Q: What does r2SCAN meta-GGA give for a (101̄0)-oriented surface of hexagonal AlInO₃ (P6₃/mmc) (11.3 Å thin film)?
A: The conduction band minimum below the vacuum level is 3.84 eV.

Q: What does r2SCAN meta-GGA give for a B atom occupying a C lattice site (site 3 of 6) in trigonal NbSi₅C₆ (P3m1) (4.17% B doping)?
A: The DOS within ~0.4 eV of EF is 0.157 states/eV per atom.

Task: estimate the MACE-MPA-0 (machine-learned potential) result for monoclinic Nb₂MoWS₄Se₄ (Pm) (remark: doubtful: it includes the strain energy of another functional's geometry).
Answer: E_form -0.82 eV/atom

Q: What does DFT (PBEsol) give for a Ta atom occupying a Zr lattice site in orthorhombic HfZrN (Pmn2₁) (1/8 substitution)?
A: The DOS within ~0.4 eV of EF is 0.446 states/eV per atom.

Task: estimate the DFT-LDA result for orthorhombic BaMg₁₄Ga (Amm2).
Answer: unit-cell edge length a 10.14 angstrom, unit cell dimension b 6.276 angstrom and length of lattice vector c 11.68 angstrom

Task: estimate the DFT (PBEsol) result for WMo3N4 (Fmm2).
Answer: DOS within ~0.4 eV of EF 0.527 states/eV per atom

Q: What does DFT (PBEsol) give for a (101̄0)-cut slab of gallium nitride (roughly 14 angstroms thick)?
A: The valence band maximum below the vacuum level is 5.75 eV.

Task: estimate the DFT-LDA result for the (110) surface of Fe3CoB2 (Fmm2) (5.4 Å film).
Answer: work function Φ 4.38 eV

Task: estimate the DFT (PBEsol) result for an isolated sheet of monoclinic Ge₂SSe (P2₁/m) (1-layer-thick film) (remark: doubtful: it includes the strain energy of another functional's geometry).
Answer: E_form -0.16 eV/atom

Task: estimate the rVV10 result for orthorhombic iron diarsenide (Pnnm).
Answer: calculated maximum gap around the Fermi energy 0.282 eV and calculated energy separation between the highest filled and lowest empty states 0.282 eV
As measured, it has a band gap of 0.2 eV (marcasite/loellingite type, 300 to 550 K, thermal gap, from slope Eg/2kT, resistivity vs temperature).

Q: What does DFT (PBE) give for TiVSi4 (Amm2)?
A: The volume is 13.7 Å³/atom.

Task: estimate the DFT (PBEsol) result for cubic Sc₃InN₄ (P4̄3m) (remark: doubtful: it includes the strain energy of another functional's geometry).
Answer: mixing enthalpy with respect to F4̄3m ScN and F4̄3m InN 0.790 meV atom⁻¹

Task: estimate the DFT (PBE) result for a Ga atom occupying a Si lattice site in orthorhombic TiMoSi (Ima2) (1/8 substitution).
Answer: substitutional energy 1.11 eV

Q: What does vdW-DF-cx give for a (112̄0)-cut slab of HfWC (roughly 8 angstroms thick)?
A: The DOS within ~0.2 eV of EF is 0.698 states/eV per atom.

Task: estimate the PET-OMat-S (machine-learned potential) result for a Br atom occupying a S lattice site (4-fold site) in orthorhombic Ag₅PS₄Cl₂ (Amm2) (1/12 substitution).
Answer: substitutional energy 0.46 eV

Task: estimate the DFT-LDA result for a Ga atom occupying a Tl lattice site in rhombohedral TlPb (R3̄m) (12.5% Ga doping).
Answer: unit-cell edge length a 3.384 angstrom, length of lattice vector c 16.81 angstrom, average distance from the dopant site to its 12 nearest neighbors 3.364 angstrom and volume change per atom -1.559 %

Q: What does PET-OMat-S (machine-learned potential) give for cubic PtFeNi₆ (Fm3̄m)?
A: The volume is 11.6 Å³/atom.

Q: What does r2SCAN+SOC give for Al substituting for Si (next to 2 Ge, 3 Si, 2 V and 3 W) in VW2Ge3Si3 (Cm) (1 in 9) (remark: doubtful: it includes the strain energy of another functional's geometry)?
A: The substitutional energy is 0.08 eV.

Task: estimate the DFT (PBE) result for a (100)-oriented surface of monoclinic Ge₂Si (C2/m) (5.9 Å slab, dangling bonds saturated with H) (remark: doubtful: it includes the strain energy of another functional's geometry).
Answer: surface energy referenced to the bulk and molecular H₂ 0.257 J m⁻²

Task: estimate the PET-OMat-S+D3(BJ) (machine-learned potential) result for the (010) surface of InGaN2 (Pmc21) (11.8 Å film).
Answer: γ_surf 1.73 J m⁻²

Q: What does DFT (PBE) give for Au3Y3Se4S2 (R3)?
A: The maximum zone-centre phonon frequency ω_max of the modelled cell is 279.0 cm⁻¹ and the mixing enthalpy with respect to P3m1 AuYS₂ and P3m1 AuYSe₂ is -33.73 meV atom⁻¹.

Task: estimate the PBEsol+U result for RbCuTe (P4/nmm) (under +1% of biaxial strain in the (001) plane).
Answer: calculated maximum gap around the Fermi energy 1.016 eV and calculated energy separation between the highest filled and lowest empty states 1.016 eV

Q: What does DFT (PBEsol) give for a (010)-oriented surface of C54-titanium disilicide (4.1 Å thin film)?
A: The γ_surf is 2.19 J m⁻².

Q: What does DFT (PBE) give for Ru substituting for Mo in Mo4GaS8 (F-43m) (1 in 8)?
A: The unit-cell edge length a is 9.784 angstrom, the average distance from the dopant site to its 9 nearest neighbors is 2.578 angstrom and the volume change per atom is -0.906 %.

Q: What does r2SCAN meta-GGA give for an isolated sheet of monoclinic tantalum diselenide (C2/m) (2-layer-thick film)?
A: The work function Φ is 5.10 eV.
Experimentally, TaSe2 (P63/mmc) has a work function of 5.5 eV (film, 4 layers, in-situ ultraviolet photoemission).

Q: What does DFT (PBEsol) give for cubic manganese(II) sulfide (Fm3̄m)?
A: The DOS within ~0.2 eV of EF is 0.672 states/eV per atom, the mean Fermi velocity ⟨vF⟩ is 6.022 10⁵ m/s, the spin polarization near the Fermi level is -26.86 % and the maximum site-projected spin moment is 3.662 μB.
Measurements on MnS (α, Fm-3m) find an ordered moment of 5 μB (for Mn, low temperature, neutron diffraction).

Task: estimate the DFT (PBEsol) result for NbVN2 (P-6m2).
Answer: DOS within ~0.4 eV of EF 0.176 states/eV per atom

Task: estimate the r2SCAN+rVV10 result for an isolated sheet of orthorhombic germanium selenide (1-layer-thick film).
Answer: conduction band minimum below the vacuum level 3.34 eV
When GeSe (Pnma) is measured, the electron affinity is 4.27 eV (ionisation energy less the band gap).

Task: estimate the DFT (PBEsol) result for a (001)-oriented surface of scheelite-type calcium molybdate (5.7 Å thin film).
Answer: conduction band minimum below the vacuum level 3.73 eV

Task: estimate the r2SCAN meta-GGA result for an As atom occupying a S lattice site in orthorhombic Cd₃SeS₂ (Imm2) (1/10 substitution) (remark: doubtful).
Answer: substitutional energy 2.50 eV

Q: What does DFT (PBEsol) give for the (010) surface of Ga3AlN3P (Cm) (8.3 Å film)?
A: The γ_surf is 0.89 J m⁻².

Q: What does optB88-vdW give for a neutral Nb-on-Mo antisite (next to 3 S and 3 Se) in monoclinic NbMo₃S₄Se₄ (Pm) (24-atom host supercell)?
A: The DOS within ~0.4 eV of EF is 0.356 states/eV per atom.